Calculated properties

Q: What does r2SCAN+SOC give for TaWNb2Si4P4 (I4mm, no. 107) (remark: doubtful: it includes the strain energy of another functional's geometry)?
A: The heat of formation is -0.6 eV per atom.

In experiments on CoPt (P4/mmm), the formation enthalpy is -25 kJ/mol, or -0.13 eV/atom (thermochemical compilation).
Task: estimate the GGA-PBEsol result for CoPt (P4/nmm, no. 129).
Answer: heat of formation 0.0 eV per atom

Task: estimate the HSE result for Sc3Hf (Pmmn, no. 59).
Answer: heat of formation 0.0 eV per atom

Q: What does MACE-MPA-0 (machine-learned potential) give for Y2Ir3Rh (R-3m, no. 166)?
A: The heat of formation is -0.8 eV per atom.

Task: estimate the GGA-PBEsol result for La3Al2 (P4/mbm, no. 127).
Answer: heat of formation -0.2 eV per atom

Q: What does PET-OMat-S+D3(BJ) (machine-learned potential) give for CsLiCu2Br4 (I222)?
A: The heat of formation is -1.1 eV per atom.

Q: What does DFT-LDA give for a two-dimensional crystal of BiSbSeTe2 (Cm, no. 8) (1 layer) (remark: doubtful: it includes the strain energy of another functional's geometry)?
A: The heat of formation is -0.1 eV per atom.

Q: What does GGA-PBEsol give for BaMgAg (I4/mmm)?
A: The heat of formation is -0.2 eV per atom.

Q: What does HSE give for NbMoW4CN5 (Pm, no. 6)?
A: The heat of formation is -0.3 eV per atom.

Task: estimate the GGA-PBEsol result for Ba2AgCuO4 (P4/mmm, no. 123).
Answer: heat of formation -1.6 eV per atom

Q: What does HSE06+D3(BJ) give for TaSn3SSe7 (Pm, no. 6) (remark: doubtful: it includes the strain energy of another functional's geometry)?
A: The heat of formation is -0.5 eV per atom.

Task: estimate the GGA-PBEsol result for Ag2HgSnS3Te (Cm, no. 8).
Answer: heat of formation -0.2 eV per atom

Q: What does GGA-PBEsol give for Sr6AsPSb2 (Pmm2, no. 25)?
A: The heat of formation is -1.1 eV per atom.

Task: estimate the MACE-MPA-0 (machine-learned potential) result for LaYSc2Cu4O8 (C2/m, no. 12).
Answer: heat of formation -2.4 eV per atom

Q: What does r²SCAN give for Nb2Mn3Al (P63/mmc, no. 194) (remark: doubtful: it includes the strain energy of another functional's geometry)?
A: The heat of formation is -0.1 eV per atom.

Q: What does MACE-MPA-0 (machine-learned potential) give for BaLaMg5Si3 (Imm2, no. 44)?
A: The heat of formation is -0.3 eV per atom.

Task: estimate the PET-MAD-S 1.6 (machine-learned potential) result for Hf4Zr4MoW3Ir4 (P-43m, no. 215).
Answer: heat of formation -0.4 eV per atom

Q: What does SevenNet-l3i5 (machine-learned potential) give for Co2ZnSi (P4/mmm, no. 123)?
A: The heat of formation is -0.4 eV per atom.

Task: estimate the HSE result for Sc2Ti2Sn2N (I4/mmm, no. 139) (remark: doubtful: it includes the strain energy of another functional's geometry).
Answer: heat of formation -1.0 eV per atom

Q: What does PET-OMat-S (machine-learned potential) give for K2NaI3 (Immm, no. 71)?
A: The heat of formation is -1.5 eV per atom.

Q: What does WC give for AgCu4 (P4/nmm) (remark: doubtful: it includes the strain energy of another functional's geometry)?
A: The heat of formation is 0.1 eV per atom.

Task: estimate the r²SCAN result for Ca4SnP (P4/mmm, no. 123).
Answer: heat of formation -0.9 eV per atom

Task: estimate the PET-OMat-S (machine-learned potential) result for Zr3TiCu2Au6 (I4mm, no. 107).
Answer: heat of formation -0.5 eV per atom

Q: What does DFT-LDA give for a two-dimensional crystal of GeSb2SeTe3 (Pm, no. 6) (1 layer) (remark: doubtful: it includes the strain energy of another functional's geometry)?
A: The heat of formation is -0.1 eV per atom.